Task: estimate the r²SCAN result for beta-AgI.
Answer: formation energy from the elements -0.31 eV/atom
In experiments on it, the formation enthalpy is -14.91 kcal/mol (iodargyrite, 298 K).

Task: estimate the r2SCAN+rVV10 result for Ti3Cu2ZnGa6 in I4/mmm, No. 139 (remark: the magnetic order is undecided).
Answer: site magnetic moment (max.) 0.43 μB, μ_0M_s 0.09 T, absolute DOS spin polarization at EF 2 % and energy of the lowest non-ferromagnetic order relative to the ferromagnetic state 2 meV per magnetic atom

Q: What does HSE give for SrSn2O5 in Cmcm, No. 63?
A: The theoretical electronic band gap is 3.09 eV.

Q: What does r²SCAN give for Pd2GaSi (101) in P2_1, No. 4?
A: The specific surface energy is 0.89 J/m2.

Q: What does r²SCAN give for Sr3La2Te2O12 (010) in P2_1/c, No. 14?
A: The specific surface energy is 1.00 J/m2.

Q: What does HSE give for TaIrSn in F-43m, No. 216?
A: The formation energy from the elements is -0.72 eV/atom.

Q: What does HSE give for CaHf(PO4)2 in C2/m, No. 12?
A: The theoretical electronic band gap is 6.24 eV.

Task: estimate the r²SCAN result for the (001) surface of Ba5P3 in Pnma (remark: on (001), C next to Ba, H to Ba and P).
Answer: dissociative adsorption barrier of gas-phase CH4 (r2SCAN) 0.89 eV, activation barrier Ea for CH4(ads) dissociation calculated with the r2SCAN functional 1.02 eV and r2SCAN transition-state energy for CH4 dissociation 0.89 eV

Task: estimate the r²SCAN result for K3Ca12Bi4Se3Br9 in R32, No. 155.
Answer: bulk modulus 29 GPa

Q: What does r²SCAN give for Tl2WO4 in P-3m1?
A: The high-frequency dielectric constant ε∞ (r2SCAN) is 3.99.

Q: What does r²SCAN give for rhombohedral YOF in R-3m?
A: The formation energy from the elements is -4.21 eV/atom.
In experiments on it, the formation enthalpy is -1235 kJ/mol (powder, 298 K, oxide melt drop solution calorimetry).

Q: What does HSE give for Y2ScN3 in P-3m1, No. 164?
A: The theoretical direct band gap is 1.64 eV and the theoretical band gap with SOC is 0.98 eV.